{"compound": "Re2S4Cl5", "space_group": "P1", "method": "rev-vdW-DF2", "remark": "doubtful", "mean electron mass [m_e]": 3.62}
{"compound": "Rb₄VSbO₅", "space_group": "Cm, no. 8", "method": "PBE+U", "largest spin moment on one atom [μB]": 0.000}
{"compound": "HfTi3Si4", "space_group": "Pm", "system": "-1% biaxial strain in the (001) plane", "method": "DFT-PBEsol", "longest distance from Ti to its first shell of neighbours [Å]": 2.821, "strain normal to the (001) plane [%]": 0.896}
{"compound": "K₃Cl₂Br", "space_group": "P3̄m1, no. 164", "method": "SCAN", "mean electron mass [m_e]": 0.39}
{"compound": "BaSnZr₂O₆", "space_group": "P4/mmm, no. 123", "method": "DFT-PBE", "remark": "doubtful: it includes the strain energy of another functional's geometry", "energy of formation [eV/atom]": -2.8}
{"compound": "ordered ZnS₀.₅Se₀.₅", "space_group": "P3m1, no. 156", "method": "SevenNet-0 (machine-learned potential)", "volume [Å³/atom]": 22}
{"compound": "β-Ge3N4", "space_group": "P63/m", "method": "DFT-PBE", "mean electron mass [m_e]": 0.23}
{"compound": "ordered Ge₀.₂₅Si₀.₇₅O₂", "space_group": "C2/m, no. 12", "system": "+1.5% (100) biaxial strain", "method": "GLLB-SC", "computed smallest direct gap [eV]": 6.081}
{"compound": "Bi₂Sb₄Te₉", "system": "two-dimensional (2D) nanosheet", "method": "HSE06@PBE", "computed band gap [eV]": 1.1}
{"compound": "In₅BN₆", "space_group": "P3m1, no. 156", "method": "DFT-PBEsol", "volume [Å³/atom]": 14}
{"compound": "HfGeO4", "space_group": "Pc", "method": "DFT-r2SCAN", "mean electron mass [m_e]": 0.62}
{"compound": "indium oxide bromide (InOBr)", "space_group": "Pmmn, no. 59", "system": "ε_[010] = +1.5%, uniaxial", "method": "vdW-DF-cx", "volume [Å³/atom]": 22}
{"compound": "bismuth antimonide (BiSb)", "space_group": "F4̄3m, no. 216", "method": "DFT-PBE", "density of states within about 0.2 eV of the Fermi level [states/eV per atom]": 0.493, "energy relative to the R3m structure [meV/atom]": 236.3}
{"compound": "InGaAlSb₃", "space_group": "Imm2, no. 44", "method": "PET-OMat-S (machine-learned potential)", "remark": "without LO-TO splitting", "top optical phonon [cm-1]": 306}
{"compound": "Tl2FeGaF7", "space_group": "Imma", "method": "DFT-r2SCAN", "net moment [μB/atom]": 0.4}
{"compound": "Hf3Ru2", "space_group": "P63/m", "method": "DFT-PBE", "energy of formation [eV/atom]": -0.2}
{"compound": "PbSnHfZrO₆", "space_group": "F4̄3m, no. 216", "system": "using the PbSnHfTiO₆ cell parameters", "method": "DFT-PBEsol", "mean electron mass [m_e]": 0.24}
{"compound": "RuPBr", "space_group": "P-6m2", "system": "at 1.5 GPa", "method": "DFT-r2SCAN", "density of states within about 0.2 eV of the Fermi level [states/eV per atom]": 0.367, "spin polarisation near the Fermi level [%]": -9.15, "largest spin moment on one atom [μB]": 2.927}
{"compound": "fluorite MgF2", "space_group": "Fm-3m", "system": "-2% uniaxial strain along [110]", "method": "rSCAN", "remark": "without LO-TO splitting", "top optical phonon [cm-1]": 420, "experiment": "unstrained MgF2 (rutile, P42/mnm): highest zone-centre phonon = 511.2 cm⁻¹ (single crystal, 300 K, Raman spectroscopy)"}
{"compound": "IrAg3", "space_group": "Pmm2", "system": "on the lattice of CoAg3", "method": "DFT-PBE", "computed band gap [eV]": 0.0}
{"compound": "In3PAsBi", "space_group": "Pm", "system": "-0.8% biaxial strain in the (001) plane", "method": "DFT-PBE", "longest distance from Bi to its first shell of neighbours [Å]": 2.915, "strain normal to the (001) plane [%]": 0.473}
{"compound": "KNaFeF₄", "space_group": "I4mm, no. 107", "system": "at 12 gigapascals", "method": "PBE0", "computed band gap [eV]": 4.5}
{"compound": "BAl2N3", "space_group": "Immm", "method": "DFT-PBEsol", "remark": "without LO-TO splitting", "top optical phonon [cm-1]": 803}
{"compound": "Sr₅Al₉", "space_group": "R3̄m, no. 166", "system": "-1% (0001) biaxial strain", "method": "PET-OMAD-S (machine-learned potential)", "energy relative to the unstrained cell [meV/atom]": 1.402, "mean in-plane stress, positive in tension [GPa]": -0.925}
{"compound": "TiTaAl₆", "space_group": "Cmmm, no. 65", "method": "DFT-PBE", "density of states within about 0.2 eV of the Fermi level [states/eV per atom]": 0.299}
{"compound": "ZnCdGaSc₃O₈", "space_group": "R3m, no. 160", "method": "DFT-PBEsol", "volume [Å³/atom]": 12}
{"compound": "CdZnS2", "space_group": "R3m", "system": "-1% biaxial strain in the (0001) plane", "method": "AM05", "volume [Å³/atom]": 22}
{"compound": "ordered Ga₀.₅Al₀.₅P", "space_group": "R3m, no. 160", "system": "R3m ordered phase, 50% dissimilar pairs", "method": "DFT-PBE", "lattice constant a [Å]": 3.894, "lattice constant c [Å]": 76.26, "density [g/cm³]": 3.157, "mean distance to the nearest neighbour [Å]": 2.382}
{"compound": "ordered Si₀.₅Sn₀.₅", "space_group": "R3̄m, no. 166", "system": "(112̄0) biaxial strain, ε∥ = +2%, ε⊥ = 0", "method": "DFT-PBEsol", "remark": "doubtful: the gap is so narrow that the bands may be crossed or inverted", "computed smallest direct gap [eV]": 0.242}
{"compound": "ordered Al₀.₅Ga₀.₅N", "space_group": "P4/mmm, no. 123", "method": "HSE03+SOC", "computed band gap [eV]": 2.3}
{"compound": "cubic trisilicon tetranitride", "system": "shear strain of +5.4% between the [001] and [110] directions", "method": "MACE-MPA-0+D3(BJ) (machine-learned potential)", "energy relative to the unstrained cell [meV/atom]": 26.36, "shear stress [GPa]": 18.52}
{"compound": "SrAl₂HfO₆", "space_group": "P4/mmm, no. 123", "method": "SevenNet-l3i5 (machine-learned potential)", "shear modulus (Hill average) [GPa]": 115.2, "Young's modulus (Hill average) [GPa]": 287.0, "elastic constant C11 [GPa]": 311.7, "elastic constant C12 [GPa]": 146.5, "elastic constant C13 [GPa]": 106.2, "elastic constant C33 [GPa]": 352.0}